DFT results

[r2SCAN+rVV10] PdAu4Bi10 [R-3m, No. 166]: atomic volume = 27.9 Å³/atom
[r2SCAN+rVV10] C4H12Cu3N20 [P-1, No. 2]: atomic volume = 10.3 Å³/atom [observed: volume 11.12 Å³/atom (296 K, diffraction)]
[DFT (r2SCAN)] Ta2NbRh [P4/mmm]: atomic volume = 16.9 Å³/atom
[r2SCAN+rVV10] Ba8Sb5Te [I-4]: atomic volume = 40.7 Å³/atom
[r2SCAN+U] RbMgCrF6 [Imma, No. 74]: atomic volume = 14.8 Å³/atom
[DFT (r2SCAN)] Chevrel phase LuMo6S8: atomic volume = 18.0 Å³/atom
[DFT (r2SCAN)] Mo2Mn3Ni [P63/mmc, No. 194]: atomic volume = 13.3 Å³/atom
[DFT (r2SCAN)] Cu2NiSnSe4 [P1]: atomic volume = 22.3 Å³/atom
[DFT (r2SCAN)] CaY4Rh5 [P4/mmm, No. 123]: atomic volume = 19.9 Å³/atom
[r2SCAN+rVV10] Tl4SeIF [P21/m, No. 11]: atomic volume = 30.4 Å³/atom
[DFT (r2SCAN)] SrAg2Al2 [I4/mmm, No. 139]: atomic volume = 22.3 Å³/atom
[DFT (r2SCAN)] YAgHgCd [F-43m, No. 216]: atomic volume = 21.7 Å³/atom
[DFT (r2SCAN)] SrInGa [C2/m]: atomic volume = 26.6 Å³/atom
[r2SCAN+rVV10] CsKSnTeSe2 [P-1]: atomic volume = 38.2 Å³/atom
[DFT (r2SCAN)] CrCoP2 [P21/m, No. 11]: atomic volume = 12.9 Å³/atom
[DFT (r2SCAN)] CsSb2F11 [P21/c, No. 14]: atomic volume = 17.1 Å³/atom
[DFT (r2SCAN)] CrFe6B2 [Immm]: atomic volume = 10.2 Å³/atom
[DFT (r2SCAN)] MgTi5 [P-6m2, No. 187]: atomic volume = 18.0 Å³/atom
[DFT (r2SCAN)] Rh4Zn2SnGe [P4/mmm, No. 123]: atomic volume = 14.2 Å³/atom
[DFT (r2SCAN)] LaMg3Rh8 [R3m, No. 160]: atomic volume = 16.7 Å³/atom
[r2SCAN+rVV10] KBaHI2 [P4/nmm, No. 129]: atomic volume = 34.1 Å³/atom
[r2SCAN+rVV10] CuC4N2H4Cl2 [C2/m]: atomic volume = 11.2 Å³/atom [observed: volume 11.75 Å³/atom (295 K, diffraction)]
[DFT (r2SCAN)] Rb2Pt3US6 [Fmmm, No. 69]: atomic volume = 25.4 Å³/atom [observed: volume 24.43 Å³/atom (100 K, diffraction)]
[r2SCAN+rVV10] Tl3Cr2PaSe6 [C2/m]: atomic volume = 25.4 Å³/atom